Hf4RuRh3 (Amm2) by r2SCAN meta-GGA → electronic DOS in a window of about ±0.4 eV centered on the Fermi energy 0.406 states/eV per atom
BaSr₂Mg intermetallic (P4mm) by OFR2 → calculated bandgap 0.00 eV
wurtzite MgS by CHGNet 0.3.0 (machine-learned potential) → bulk elastic modulus 42 GPa [measured: MgS (Fm-3m): bulk modulus = 78.9 GPa (powder, high-pressure equation of state)]
ScAlTe3 (Imm2), 1 + 1 superlattice by r2SCAN meta-GGA → enthalpy of formation -0.81 eV/atom